crystal  space group  case  functional  remark  result  experiment
CoNiGe2  Pmc2_1  +1% isotropic strain within the (100) plane  CHGNet 0.3.0 (machine-learned potential)  -  volume 14 Å³ per atom  -
In8N5P3  P3m1  -3% isotropic strain within the (0001) plane  PET-OMat-S+D3(BJ) (machine-learned potential)  -  volume 18 Å³ per atom  -
HfTi2VO8  Pm  uniaxially strained by +0.8% along [100]  BLYP  -  maximum local spin moment 0.982 μB  -
BiInN2  P4/mmm  -  GGA-PBE  -  wavenumber of the lowest-lying optical phonon at the Brillouin zone centre (negative if imaginary) -87.65 cm-1  -
W2MoReTe8  Pm  -1.6% isotropic strain within the (001) plane  PBE+D3(BJ)  -  volume 24 Å³ per atom  -
ZrTaC2  Pmmm  -  PET-OMAD-S (machine-learned potential)  -  volume 12 Å³ per atom  -
BaSr2Mn3O9  P-3m1  -  PET-OMat-S (machine-learned potential)  not the ground state; without LO-TO splitting  highest optical phonon frequency at Γ 515 cm-1  -
Fe3C  Pnma  -  LDA  -  calculated band gap 0.0 eV  band gap 0 eV (a metal, no gap)
InGa7Se7S  P3m1  -  PET-OMAD-S+D3(BJ) (machine-learned potential)  -  bulk modulus B 38 GPa  -
Pb3Ga5  C222  -  r²SCAN  -  volumetric mass density 8.391 g/cc; average nearest-neighbor distance 2.799 Å; length of lattice vector a 3.322 Å; unit cell dimension b 6.190 Å; unit-cell parameter c 18.67 Å; mean first-shell distance ⟨R⟩ for the Ga site 2.611 Å  -
IrCoAl2  P4/mmm  uniaxially strained by -2% along [110]  GGA-PBEsol  -  magnetic moment per atom 0.0 μB per atom  -
dolomite-type CaB2SnO6  -  at 8 GPa  GGA-PBE  -  electron effective mass 0.73 m₀  -
GaAl2P3  Imm2  -  GGA-PBEsol  -  bulk modulus B 86 GPa  -
B1 LiH  -  -  GW (G0W0 from PBE)  -  calculated band gap 4.9 eV  -
Ti4BNS2  P-3m1  -  GGA-PBE  -  calculated band gap 0.0 eV  -
Te-I  -  -  PBE+D3  -  volume 33 Å³ per atom  volume 33.77 Å³/atom (diffraction)
SnSi3CGe3  Amm2  uniaxially strained by -1% along [010]  GGA-PBEsol  -  maximum distance from Ge to its first-shell neighbors 2.653 Å  -
t-HfO2  -  uniaxially strained by +3% along [001]  PET-OMAD-S (machine-learned potential)  -  energy relative to the unstrained structure 7.910 meV/atom; σ_uniaxial (tensile > 0) 7.418 GPa  -
TiAl2  Cmmm  -  LDA  -  volume 15 Å³ per atom  volume 16.09 Å³/atom (diffraction)
Na2CdSnSe4  C2/m  -2.25% isotropic strain within the (010) plane  GGA-PBEsol  -  maximum distance from Se to its first-shell neighbors 3.010 Å; strain along the (010) plane normal 1.450 %  -
BaMnSb2  I4/mmm  uniaxially strained by -0.75% along [001]  optB86b-vdW  -  maximum local spin moment 3.561 μB  BaMnSb2 (I4/mmm): ordered moment 3.95 μB (for Mn, at 4 K, by neutron diffraction, on a single crystal)
ScGaAlInO6  R3  uniaxially strained by -1.5% along [0001]  LDA  -  energy relative to the unstrained structure 1.696 meV/atom; σ_uniaxial (tensile > 0) -3.568 GPa  -
Mn2Rh3C4  P6_3/mmc  -  GGA-PBE  -  magnetic moment per atom 0.0 μB per atom  -
Ti3Ru2Al3  Pmm2  uniaxially strained by +0.8% along [100]  PET-OMat-S (machine-learned potential)  -  volume 15 Å³ per atom  -